ZrSn2S2Se4 (space group P3m1) by LDA (VWN) => computed min. direct gap 0.811 eV
BaMg2O3 (space group Immm), at 4 GPa by GW (G₀W₀@r²SCAN) => computed min. direct gap 5.538 eV
Ca2SSe (space group R-3m), +1.5% biaxial strain in the (0001) plane by OFR2 => computed min. direct gap 3.172 eV
Be3CdZn2Te6 (space group P3m1) by evGW0@PBEsol => computed min. direct gap 2.404 eV
CsRb2LaI6 (space group R3) by evGW@r²SCAN => computed min. direct gap 6.766 eV
fluorite-type barium bromide by HSE => computed min. direct gap 5.940 eV
α-tin monosulfide (space group Pnma), +1.5% biaxial strain in the (001) plane by HSE => computed min. direct gap 1.754 eV, strain energy 1.294 meV atom⁻¹, ⟨σ_∥⟩ (tension positive) 0.535 GPa; vs experimental value: unstrained SnS (alpha-SnS, orthorhombic Pnma): smallest direct gap = 1.39 eV (single crystal, 27 K, spectroscopic ellipsometry)
HAlS2 (space group R3m) by DSH => computed min. direct gap 4.946 eV
Hg3ZnS2Te2 (space group Pmm2) by HSE => computed min. direct gap 0.220 eV
NaAg2YCl6 (space group R-3) by r²SCAN => computed min. direct gap 3.802 eV
Ag2SiSe3 (space group P21/c), -1.2% uniaxial strain along [010] by PBEsol+D3(BJ) => computed min. direct gap 0.743 eV
BaHN (space group I4mm) by r²SCAN => computed min. direct gap 2.016 eV
PdGeS4 (space group C2/m) by r²SCAN+rVV10 => computed min. direct gap 1.091 eV
RbMgAgTe2 (space group I-4m2), +0.5% uniaxial strain along [001] by HSE => computed min. direct gap 2.348 eV
NaIrTe2 (space group P-3m1) by r²SCAN => computed min. direct gap 1.058 eV
TaSe2H (space group R3m) by HSE06+D3 => computed min. direct gap 2.783 eV
LiYPtPb (space group F-43m), on the lattice of LiYPtSn by MS2 => computed min. direct gap 0.985 eV
barium hexafluoroplumbate (BaPbF6) (space group R-3m) by HSE => computed min. direct gap 5.431 eV
CdZnSe2 (space group Pmc21) by HSE => computed min. direct gap 1.825 eV; vs experimental value: CdZnSe2 (alloy, F-43m): band gap = 2.1 eV (experimental value quoted from Adachi's 2009 compilation)
KScSe2 (space group P-3m1) by HSE => computed min. direct gap 2.858 eV
CaInO2I (space group C2/m) by GGA-PBEsol => computed min. direct gap 1.998 eV
Ga2AlN3 (space group P3m1) by WC => computed min. direct gap 2.363 eV; vs experimental value: Ga2AlN3 (alloy, P63mc): band gap = 4.09 eV (film, photoluminescence peak)
In2Al2N3P (space group C2) by HSE03 => computed min. direct gap 1.154 eV
Cs2MgH4 (space group I4/mmm) by HSE => computed min. direct gap 4.248 eV
LaSBr (space group P4/nmm) by HSE06+D3(BJ) => computed min. direct gap 3.963 eV
MgCdS2 (space group R3m), +1% uniaxial strain along [0001] by LDA => computed min. direct gap 1.778 eV
Cs3RbLi2P2 (space group Pm), -3% uniaxial strain along [100] by AM05 => computed min. direct gap 0.970 eV
arsenopyrite-type RuSbTe by HSE => computed min. direct gap 1.570 eV; vs experimental value: band gap = 0.5 eV (thermal gap, from data above 500 K, resistivity vs temperature)
Hg4MgS4Se (space group R3m) by HSE => computed min. direct gap 0.738 eV, directionally averaged hole effective mass (harmonic mean) 0.205 m₀
Al2B3N5 (space group R3m), -0.75% biaxial strain in the (0001) plane by LDA => computed min. direct gap 3.433 eV
MgCdZn3S5 (space group R3m) by r²SCANh => computed min. direct gap 2.913 eV
CdHgSTe (space group Cm), +2.4% shear strain between [010] and [001] by r²SCAN => computed min. direct gap 0.209 eV